{"compound": "ordered In₀.₇₅Al₀.₂₅P₀.₇₅As₀.₂₅", "space_group": "Aem2, orthorhombic", "method": "DFT (PBEsol)", "volume [Å³/atom]": 25}
{"compound": "Si4CSn3", "space_group": "Pm", "method": "PET-MAD-S 1.6 (machine-learned potential)", "volume [Å³/atom]": 23}
{"compound": "palladium", "method": "vdW-DF-cx", "volume [Å³/atom]": 15, "experimental value": "volume 14.75 Å³/atom (diffraction)"}
{"compound": "Pb₆S₅Se", "space_group": "C2/m, monoclinic", "method": "DFT (PBE)", "volume [Å³/atom]": 28}